MnCl2 in I-42d | r2SCAN+U | ΔH_f: -1.56 eV atom⁻¹ [experimental value: MnCl2 (R-3m): formation enthalpy -481.4 kJ/mol (298 K, quoted from the National Bureau of Standards tables)]
GeO4Ti in #65 | r2SCAN | ΔH_f: -2.56 eV atom⁻¹
Li2O6Ti3 in #12 | r2SCAN | ΔH_f: -2.96 eV atom⁻¹
AsGe2P3 in #62 | r2SCAN | ΔH_f: -0.03 eV atom⁻¹
Pr2Ta2O7Cl2 in C2/m | r2SCAN | ΔH_f: -3.28 eV atom⁻¹
C2HfN4 in #15 | PBE | ΔH_f: -0.50 eV atom⁻¹
YHfF7 in Cmcm | r2SCAN | ΔH_f: -4.24 eV atom⁻¹
AuHfNi in #107 | r2SCAN | ΔH_f: -0.55 eV atom⁻¹